DFT results

Ruddlesden-Popper Sr2SnO4 (I4/mmm) | hybrid DFT (HSE06) | V/N 15 Å3/atom
BaYTl2 (Amm2), without spin polarization | DFT (r2SCAN) | V/N 35 Å3/atom
Co4Ni3 (I4/mmm) | DFT (r2SCAN) | V/N 11 Å3/atom
RbHTeO3 (P-1) | DFT (r2SCAN) | V/N 17 Å3/atom
bcc V | DFT (r2SCAN) | V/N 13 Å3/atom [measured: volume = 13.82 Å³/atom (diffraction)]
CsCu2Br3 (Cmcm) | r2SCAN+rVV10 | V/N 28 Å3/atom [measured: volume = 29.52 Å³/atom (diffraction)]
C15 CaNi2 (Fd-3m) | DFT (r2SCAN) | V/N 15 Å3/atom
Ga2AlPSe3 (Cm) | r2SCAN+rVV10 | V/N 23 Å3/atom
Ca3CdO4 (Cmmm) | DFT (r2SCAN) | V/N 14 Å3/atom
K2CuAs (Cmcm) | r2SCAN+rVV10 | V/N 27 Å3/atom
Fe2Al3 (I4/mmm) | DFT (r2SCAN) | V/N 12 Å3/atom
CuIn2AsTe2 (I-4m2) | r2SCAN+rVV10 | V/N 29 Å3/atom
ZrMoO5 (C2/c) | DFT (r2SCAN) | V/N 17 Å3/atom
Hf3GeO8 (I-42m) | DFT (r2SCAN) | V/N 11 Å3/atom
LiAuS (Fddd) | DFT (r2SCAN) | V/N 19 Å3/atom [measured: volume = 18.69 Å³/atom (153 K, diffraction)]
GaAl7N8 (Cm) | DFT (r2SCAN) | V/N 11 Å3/atom
ZrAsTe (Immm) | DFT (r2SCAN) | V/N 24 Å3/atom
NdRuBr (P-3m1) | vdW-DF-cx | V/N 27 Å3/atom
Mn2RuGe (F-43m) | DFT (r2SCAN) | V/N 14 Å3/atom
Zr2Ni3 (Cmcm) | DFT (r2SCAN) | V/N 15 Å3/atom
B8O (Cm) | DFT (r2SCAN) | V/N 7 Å3/atom
LiMnGe (F-43m) | DFT (r2SCAN) | V/N 18 Å3/atom
Ba10Gd4YCu15O35 (Pmmm) | DFT (r2SCAN) | V/N 13 Å3/atom
La2Co2O3Se2 (I4/mmm) | DFT (r2SCAN) | V/N 17 Å3/atom [measured: volume = 16.95 Å³/atom (diffraction)]